Crystal; Space group; Case; Method; Remark; Calculated energy band gap [eV]; expt.
Au₆Cu₂Zn; #69; -; HSE; doubtful: it relaxed to a cell whose proportions differ from the given one's by over 8%; 0.00; -
silver gallium diselenide; #72; -; r2SCANh; -; 2.11; AgGaSe2 (I-42d): band gap = 1.8 eV (powder, optical band gap)
ordered Cd₀.₄Hg₀.₆Te; #119; -; HSE; -; 0.47; -
AgNi₂S₄; #10; -2.4% isotropic strain within the (001) plane; HSE; -; 0.00; -
Bi₂Ge₂S₅; #164; +1.2% isotropic strain within the (0001) plane; r2SCANh; -; 0.95; -
Bi₂P₂ScTi₃; #187; P3m1 ordering, 28% unlike pairs; HSE; -; 0.00; -
Br₄Cs₂Pb; #12; -; vdW-DF3-opt2; -; 2.79; -
ordered Ga₀.₅Al₀.₅Se; #140; +0.5% isotropic strain within the (001) plane; rSCAN; -; 0.30; -
Ni₂RhTa; #123; -; HSE; -; 0.00; -
BGaN₂; #115; -; SCAN; -; 3.66; -
MnPb₄Se₂Te₃; #107; -2.4% isotropic strain within the (001) plane; WC; not the ground state; 0.17; -
COS; R3m; at 8 GPa; DD-r2SCANH; -; 6.37; -
CoFeNi₂; #139; -1.2% isotropic strain within the (001) plane; GGA-PBEsol; -; 0.00; -
AlGa₃In₂Se₆; #1; ordered Cm structure; HSE06+D3(BJ); -; 1.70; -
BaLi₄Sb₂; #166; -; HSEsol; -; 0.97; -
Ge₃SSe₅; #157; constrained to the Pt₃SSe₅ lattice; vdW-DF2; -; 0.00; -
Al₈Cu₂Ni₂RuW₃; #69; -; BEEF-vdW; -; 0.00; -
Hg₂MgS₅Zn₂; #20; -; HSE12s; -; 1.84; -
Cl₆PtS₂; #2; -; B3PW91; -; 3.44; -
F₆Fr₂Pd; #225; -; MN12-SX; -; 5.39; -
Au₄CaIn₂; #139; -3% isotropic strain within the (100) plane; GGA-PBEsol; -; 0.00; -
HfTaSeTe3; Pm; -1% biaxial strain in the (001) plane; HISS; -; 0.00; -
C8H7BrSe2; P-1; -; r2SCAN+D3(BJ)-ATM; -; 0.97; -
Sc2YAlN4; Cm; on the lattice of Sc2InAlN4; HSEsol; -; 1.13; -